{"formula": "Pd9Ni2Se", "sg": "P4/mmm", "case": "on the lattice of Pd9Ni2Te", "xc": "DFT-HSE06", "calculated band gap [eV]": 0.00}
{"formula": "Na2ZnSnCl6", "sg": "R3, No. 146", "xc": "PET-OMat-S (machine-learned potential)", "second-order elastic constant C11 [GPa]": 27.68, "second-order elastic constant C12 [GPa]": 22.61, "second-order elastic constant C13 [GPa]": 10.72, "second-order elastic constant C33 [GPa]": 20.29, "second-order elastic constant C44 [GPa]": -12.60}
{"formula": "Sc2AsSb", "sg": "R-3m", "case": "-0.75% biaxial strain in the (10-10) plane", "xc": "DFT-r2SCAN", "lattice parameter c [Å]": 19.75, "density ρ [g/cm³]": 5.233, "nearest-neighbor distance averaged over all atoms [Å]": 2.791, "smallest first-neighbour distance of antimony [Å]": 2.911, "distance from Sb to its farthest first-shell neighbor [Å]": 2.919, "(10-10) out-of-plane strain [%]": 0.594}
{"formula": "NiAs-type niobium monosulfide", "case": "ε_[11-20] = -0.75%, uniaxial", "xc": "rMGGAC", "near-Fermi-level density of states (DOS, window half-width ≈ 0.2 eV) [states/eV per atom]": 0.640, "Fermi-surface average of vF [10⁵ m/s]": 5.698}
{"formula": "Mg2AgGaSeS3", "sg": "Cm, No. 8", "xc": "r²SCAN+D3(BJ)", "remark": "doubtful: it includes the strain energy of another functional's geometry", "formation energy from the elements [eV/atom]": -1.14}
{"formula": "phosphorus pentaiodide", "sg": "P4/nmm, No. 129", "case": "pressure: 8 GPa", "xc": "r²SCAN+D3(BJ)", "a-axis length [Å]": 7.906, "lattice parameter c [Å]": 5.914, "density ρ [g/cm³]": 5.979, "nearest-neighbor distance averaged over all atoms [Å]": 2.508, "smallest first-neighbour distance of iodine [Å]": 2.390, "distance from I to its farthest first-shell neighbor [Å]": 2.568}
{"formula": "WTa3Co7Cu", "sg": "P3m1", "xc": "DFT-PBEsol", "density ρ [g/cm³]": 13.68, "nearest-neighbor distance averaged over all atoms [Å]": 2.458, "a-axis length [Å]": 4.714, "lattice parameter c [Å]": 7.585, "⟨dNN⟩ (W site, 16-fold coordination) [Å]": 2.782}
{"formula": "PbSi4O9", "sg": "C2, No. 5", "xc": "r²SCAN+rVV10", "formation energy from the elements [eV/atom]": -2.78}
{"formula": "bismuth monotelluride", "sg": "Fm-3m, No. 225", "xc": "DFT-r2SCAN", "remark": "doubtful", "near-Fermi-level density of states (DOS, window half-width ≈ 0.2 eV) [states/eV per atom]": 0.800}
{"formula": "Sc5IrIn4", "sg": "P4/mmm, No. 123", "xc": "LAK", "remark": "doubtful: it includes the strain energy of another functional's geometry", "formation energy from the elements [eV/atom]": -0.60}
{"formula": "NiTi", "sg": "P-3", "case": "-2% biaxial strain in the (0001) plane", "lab value": "unstrained NiTi (P-3): volume = 13.66 Å³/atom (diffraction)", "xc": "DFT-PBEsol", "volume [Å^3/atom]": 12.9}
{"formula": "Cu2ZnSiS2Se2", "sg": "Fmm2", "case": "at 12 GPa", "xc": "HLE16", "calculated smallest direct gap [eV]": 2.265}
{"formula": "UNi2In", "sg": "Fm-3m, No. 225", "case": "biaxially strained by +3.6% in the (001) plane, cell otherwise fixed", "xc": "r²SCAN+rVV10", "near-Fermi-level density of states (DOS, window half-width ≈ 0.2 eV) [states/eV per atom]": 1.506, "Fermi-surface average of vF [10⁵ m/s]": 1.806, "strain energy per atom [meV/atom]": 42.72, "direction-averaged in-plane stress σip (positive for tension) [GPa]": 10.61}
{"formula": "Mg3WN4", "sg": "C2/m", "xc": "DFT-HSE06", "smallest first-neighbour distance of tungsten [Å]": 1.866, "distance from W to its farthest first-shell neighbor [Å]": 1.889}
{"formula": "AgGaS2", "sg": "R-3m", "lab value": "AgGaS2 (I-42d): Poisson's ratio = 0.37", "xc": "DFT-r2SCAN", "second-order elastic constant C33 [GPa]": 264.1, "second-order elastic constant C44 [GPa]": 2.22, "Voigt-Reuss-Hill Poisson ratio ν_VRH": 0.392}
{"formula": "Hf2TiRu", "sg": "P4/mmm, No. 123", "xc": "MACE-MPA-0 (machine-learned potential)", "formation energy from the elements [eV/atom]": -0.35}
{"formula": "YClAt2", "sg": "R3m, No. 160", "case": "cell parameters taken from LaClAt2", "xc": "LDA (VWN)", "calculated band gap [eV]": 1.64}
{"formula": "C7H7BrN2S", "sg": "P-1, No. 2", "case": "pressure: 2 GPa", "xc": "r²SCAN+D3(BJ)", "calculated band gap [eV]": 3.39}
{"formula": "MoCoSi", "sg": "F-43m, No. 216", "xc": "DFT-HSE06", "remark": "without LO-TO splitting", "highest-frequency Γ mode without LO–TO splitting [cm⁻¹]": 328}
{"formula": "Cr5Ir", "sg": "P4/mmm, No. 123", "xc": "MS2", "remark": "doubtful: it includes the strain energy of another functional's geometry", "formation energy from the elements [eV/atom]": 0.30}
{"formula": "RuIrNi3Al5", "sg": "P4mm", "xc": "MS1", "formation energy from the elements [eV/atom]": -0.79}
{"formula": "Mg6SeS2Te3", "sg": "P31m", "case": "-0.5% biaxial strain in the (0001) plane", "xc": "TASK", "remark": "doubtful", "harmonic mean of the directional hole effective masses [m0]": 0.576}
{"formula": "Rb2LiCrI6", "sg": "P-3m1, No. 164", "xc": "MS0", "net magnetization [Bohr magnetons per atom]": 0.30}
{"formula": "LaMnP2", "sg": "R-3m, No. 166", "xc": "DFT-r2SCAN", "near-Fermi-level density of states (DOS, window half-width ≈ 0.2 eV) [states/eV per atom]": 0.618, "Fermi-surface average of vF [10⁵ m/s]": 4.616, "spin polarization near EF [%]": 59.76, "maximum atom-resolved spin moment [Bohr magnetons]": 3.782}
{"formula": "Ni3CuO", "sg": "Pm-3m, No. 221", "xc": "DFT (LDA)", "near-Fermi-level density of states (DOS, window half-width ≈ 0.2 eV) [states/eV per atom]": 0.811}
{"formula": "C18H16N4O2", "sg": "P-1, No. 2", "case": "pressure: 6 GPa", "xc": "optB86b-vdW", "calculated smallest direct gap [eV]": 1.501}
{"formula": "Ti2PdAgGa4", "sg": "Amm2, No. 38", "xc": "DFT-r2SCAN", "volume [Å^3/atom]": 16.2}
{"formula": "Ru3Ir4Co", "sg": "Amm2, No. 38", "case": "ε_[100] = +3%, uniaxial", "xc": "DFT-PBEsol", "near-Fermi-level density of states (DOS, window half-width ≈ 0.2 eV) [states/eV per atom]": 1.101, "strain energy per atom [meV/atom]": 16.14, "tension-positive uniaxial stress [GPa]": 12.47}
{"formula": "Ir5Co", "sg": "Amm2, No. 38", "case": "spiral magnetic structure, 90° turn angle", "xc": "DFT-PBEsol", "near-Fermi-level density of states (DOS, window half-width ≈ 0.4 eV) [states/eV per atom]": 1.291, "maximum atom-resolved spin moment [Bohr magnetons]": 1.088}
{"formula": "MgZnC", "sg": "P42/mmc", "xc": "r²SCAN0", "remark": "doubtful: it includes the strain energy of another functional's geometry", "total energy with respect to the F-43m-ordered phase [meV/atom]": 74.21}
{"formula": "K2SrMnV2O8", "sg": "P-3m1, No. 164", "xc": "DFT-r2SCAN", "calculated band gap [eV]": 2.25}
{"formula": "Ir2CoPtSi2", "sg": "P3m1, No. 156", "xc": "PET-OMat-S (machine-learned potential)", "volume [Å^3/atom]": 13.5}